DFT results

anatase titanium dioxide | DFT-PBEsol | atomic volume: 11.3 Å^3/atom [experimental value: volume = 11.35 Å³/atom (298 K, diffraction)]
In2LuAlSe4S2 [P1] | DFT-PBEsol | mh* (harmonic average over directions): 0.679 m0 | VRH shear modulus G: 27.40 GPa | VRH-averaged elastic modulus E: 72.95 GPa | maximum zone-centre vibrational frequency of the computational cell: 310.3 cm^-1 | In2LuAlS6–In2LuAlSe6 mixing energy (R3 endmembers as reference): 7.555 meV per atom | VRH Poisson's ratio: 0.331
AgK4Na3O4 [I-42m] | WC (remark: doubtful) | mh* (harmonic average over directions): 2.513 m0
CoFeSn4 [I422] | DFT (r2SCAN) | density of states N(E) averaged over approximately EF ± 0.4 eV: 0.523 states/eV per atom | spin polarization around the Fermi energy: -23.14 % | maximum spin magnetic moment on a single atom: 2.495 μ_B
GaP [P63/mmc] | rSCAN | atomic volume: 16.9 Å^3/atom [experimental value: GaP (F-43m): volume = 20.24 Å³/atom (diffraction)]
MgTiIrTl [F-43m] | DFT (LDA) | C44: 53.37 GPa | VRH Poisson's ratio: 0.442
LuBiV2O8 [I-4m2] | vdW-DF2 (remark: doubtful: it includes the strain energy of another functional's geometry) | BiVO4–LuVO4 mixing energy (I41/amd endmembers as reference): 10.79 meV per atom
dehydroxylated pyrophyllite (Al2O11Si4) [P-1] | SCAN+rVV10 | atomic volume: 12.7 Å^3/atom [experimental value: volume = 13.06 Å³/atom (diffraction)]
ZnZr5 [P4/mmm] | DFT-PBEsol (remark: without LO-TO splitting) | highest phonon wavenumber at q = 0 (without LO–TO splitting): 195 cm^-1
Ag2ScZn [Fm-3m] | HISS | B0: 91 GPa
LaMn2Os2P4Y [C222] | DFT (r2SCAN) | ΔHf: -0.83 eV per atom
AuSn [P2_1/m] | DFT (r2SCAN) (remark: doubtful) | energy per atom referenced to the P63/mmc structure: 30.34 meV per atom
BiCaI6K [P312] | DFT-PBEsol | mh* (harmonic average over directions): 2.244 m0 | VRH shear modulus G: 3.59 GPa | VRH-averaged elastic modulus E: 9.64 GPa | C11: 20.06 GPa | C12: 11.47 GPa
C3MoNbTa2 [R3m] | vdW-DF-cx | atomic volume: 12.0 Å^3/atom
Ag3Au3O4 [R-3m] | DFT-PBEsol (remark: without LO-TO splitting) | highest phonon wavenumber at q = 0 (without LO–TO splitting): 599 cm^-1
antiperovskite CNi3Zn, (001) biaxial strain, ε = +1.6% | DFT-PBEsol | lowest Γ-point phonon frequency excluding acoustic modes (imaginary reported as negative): 137.4 cm^-1
Ag2Sc3Zn [P4/mmm] | DFT (r2SCAN) | C33: 115.1 GPa | C44: 55.88 GPa | VRH Poisson's ratio: 0.302 | longitudinal wave velocity of the polycrystalline aggregate: 4.842 km s⁻¹ | transverse wave speed cT in a polycrystalline solid: 2.579 km s⁻¹ | Debye temperature ΘD from the average sound velocity: 319.1 K
yttrium oxide [Pbcn] | DFT-PBEsol | lowest Γ-point phonon frequency excluding acoustic modes (imaginary reported as negative): 95.22 cm^-1 | mean electronic dielectric constant ε∞: 4.370 | directionally averaged long-wavelength refractive index: 2.090 [experimental value: Y2O3 (Ia-3): electronic permittivity = 3.64, refractive index = 1.87 (at 5000 nm)]
Au5Pt [Cmmm], (100) in-plane biaxial strain of -3.6%, no out-of-plane cell relaxation | DFT-PBEsol | density of states N(E) averaged over approximately EF ± 0.2 eV: 0.293 states/eV per atom | strain energy per atom: 62.28 meV per atom | average of the two in-plane principal stresses (tension taken as positive): -18.67 GPa
Fe7Pd [R-3m] | DFT (r2SCAN) | density: 8.392 g/cm³ | ⟨dNN⟩: 2.450 Å | unit cell dimension a: 4.119 Å | cell length c: 20.09 Å | average distance from the Pd site to its 8 nearest neighbors: 2.550 Å
2H-zinc selenide, under uniaxial strain of +0.5% in the [11-20] direction | DFT-PBEsol (remark: doubtful) | mean electronic dielectric constant ε∞: 7.247 | directionally averaged long-wavelength refractive index: 2.692 [experimental value: unstrained ZnSe (F-43m): refractive index = 2.4 (infrared); unstrained ZnSe (cubic, F-43m): electronic permittivity = 5.9]
Cl5LiSn2 [P1] | GW (G0W0 from r2SCAN) | calculated minimum direct band gap: 4.261 eV
InTlS2 [I4/mcm] | SCAN+rVV10 | calculated electronic band gap: 0.00 eV [experimental value: InTlS2 (C2/c): band gap = 2.2 eV (indirect)]
Nb3Ta [P2/m] | hybrid DFT (HSE06) | calculated electronic band gap: 0.00 eV
PdCu4 [I4/m], +2.25% uniaxial strain along [001], other dimensions held | MACE-MPA-0 (machine-learned potential) | strain energy per atom: 3.388 meV per atom | uniaxial stress σ (positive in tension): 3.679 GPa
Cu4Ni2Sb3Sn3 [R32], (11-20) biaxial strain, ε = +2% | hybrid DFT (HSE06) | density of states N(E) averaged over approximately EF ± 0.4 eV: 0.335 states/eV per atom | average of the two in-plane principal stresses (tension taken as positive): 2.091 GPa
AlNiP [I4/mmm] | PET-OMat-S (machine-learned potential) | VRH shear modulus G: 29.90 GPa | VRH-averaged elastic modulus E: 82.89 GPa | C11: 176.0 GPa | C12: 56.59 GPa | C13: 99.93 GPa | C33: 283.2 GPa
CGe8Si3 [P3m1] | hybrid DFT (HSE06) (remark: without LO-TO splitting) | highest phonon wavenumber at q = 0 (without LO–TO splitting): 647 cm^-1
HfPt10Ta [C2/m], (001) biaxial strain, ε = -2% | DFT-PBEsol (remark: without LO-TO splitting) | highest phonon wavenumber at q = 0 (without LO–TO splitting): 196 cm^-1
W [Pm-3n], -2.4% biaxial strain in the (110) plane | EAM (force field) (remark: without LO-TO splitting) | highest phonon wavenumber at q = 0 (without LO–TO splitting): 267 cm^-1
Mg3GeN [Pm-3m] | r2SCAN+SOC | ΔHf: -0.52 eV per atom
BaCo2N2Pd2Sr3 [Fmmm], (010) biaxial strain, ε = +1% | DFT (r2SCAN) | unit cell dimension a: 7.045 Å | unit cell dimension b: 10.74 Å | cell length c: 11.18 Å | density: 5.958 g/cm³ | ⟨dNN⟩: 2.444 Å | shortest Ba–neighbor distance in the first coordination shell: 2.852 Å